Computed values

Calculations on GaPSSe3 (P1) with vdW-DF-cx yield a formation energy of -0.34 eV per atom. With DFT-r2SCAN, we obtain for ScZr3C (Pm-3m) (remark: without LO-TO splitting) a highest zone-center phonon frequency of 498 cm⁻¹. With PET-OMat-S (machine-learned potential), we obtain for NbW (Cmmm) a volume of 17.1 Å³ per atom. Calculations on MgScTi2N (P4/mmm) with PET-MAD-S 1.6 (machine-learned potential) yield a formation energy of -0.78 eV per atom. Calculations on titanium(II) selenide (P-6m2) with DFT-HSE06 yield a lowest optical phonon at the zone centre (negative if imaginary) of 266.5 cm⁻¹. Calculations on Mn3MoRu2 (P4/mmm) with DFT-PBEsol (remark: doubtful) yield a volume of 12.9 Å³ per atom. Calculations on Ca2La4CoNi3 (Cm) (+2% (001) biaxial strain) with DFT-PBEsol (remark: without LO-TO splitting) yield a highest zone-center phonon frequency of 162 cm⁻¹. Calculations on 3R-tantalum(IV) sulfide (R3m) (uniaxial [0001] strain of -1%) with optB88-vdW (remark: without LO-TO splitting) yield a highest zone-center phonon frequency of 400 cm⁻¹. Experiment gives unstrained TaS2 (2H, P63/mmc) a highest zone-centre phonon of 400 cm⁻¹ (Raman spectroscopy). With DFT-PBEsol, we obtain for Y2ZnSi2 (Immm) a calculated band gap of 0.00 eV. With MACE-MPA-0 (machine-learned potential), we obtain for Sn2Pb3Se2Te3 (R3m) (uniaxial [1-100] strain of -0.8%) (remark: without LO-TO splitting) a highest zone-center phonon frequency of 152 cm⁻¹. With PET-OMAD-S (machine-learned potential), we obtain for Ca4MgSe5 (R-3m) a shear modulus (Hill average) of 32.88 GPa, a Young's modulus (Hill average) of 81.50 GPa, an elastic constant C11 of 93.29 GPa, an elastic constant C12 of 29.58 GPa, an elastic constant C13 of 33.73 GPa and an elastic constant C33 of 88.27 GPa. With DFT-r2SCAN, we obtain for orthorhombic LaInO3 (Pnma) (-1.5% uniaxial strain along [100]) a static dielectric constant of 25.0. In the lab, unstrained LaInO3 (orthorhombic perovskite, Pnma) shows a static permittivity of 23.7 (single crystal). Calculations on BaSrO4 (Cmmm) (+1% (100) biaxial strain) with DFT-PBEsol yield an energy relative to the unstrained cell of 1.210 meV/atom and a mean in-plane stress, positive in tension of 1.573 GPa. With DFT-HSE06, we obtain for MgZrIrAl (F-43m) (keeping the MgZrIrIn lattice) a calculated band gap of 1.22 eV. Calculations on Ba3Y4O9 (R-3) with DFT-PBEsol yield a hole mass (harmonic mean over directions) of 1.216 m_e, a shear modulus (Hill average) of 49.89 GPa, a Young's modulus (Hill average) of 130.5 GPa, an elastic constant C11 of 189.9 GPa and an elastic constant C12 of 85.89 GPa. Calculations on YAsTe (P4/nmm) (at a pressure of 4.5 GPa) with DFT-r2SCAN yield a volume of 23.8 Å³ per atom. Calculations on Mg4S2SeTe (Cm) with DFT-PBEsol yield a bulk modulus of 47 GPa. Calculations on In3GaSeS3 (Pm) (-1% biaxial strain in the (001) plane) with HISS+SOC yield a calculated band gap of 3.00 eV. Calculations on ScPdNi4 (F-43m) (uniaxial [110] strain of -3%) with DFT-r2SCAN yield a density of 8.609 g/cm³, a mean distance to the nearest neighbour of 2.460 Å, a shortest distance from Pd to its first shell of neighbours of 2.725 Å, a longest distance from Pd to its first shell of neighbours of 2.933 Å and a mean transverse strain of 0.920 %. Calculations on Nb3HfCN3 (P4mm) with MACE-MPA-0 (machine-learned potential) yield a bulk modulus of 304 GPa. With DFT-PBEsol, we obtain for BaCu2Si2N (Fmmm) a calculated band gap of 0.00 eV. With DFT-HSE06, we obtain for Mn2B2Si (Cmmm) (-2.4% biaxial strain in the (001) plane) a density of states within about 0.2 eV of the Fermi level of 0.189 states/eV per atom, an energy relative to the unstrained cell of 23.32 meV/atom and a mean in-plane stress, positive in tension of -19.62 GPa. Calculations on Cr3WCu4Al4 (I4mm) with DFT-PBEsol yield a calculated band gap of 0.00 eV. Calculations on Mg2HgN2 (I4/mmm) with DFT-HSE06 yield a volume of 12.9 Å³ per atom.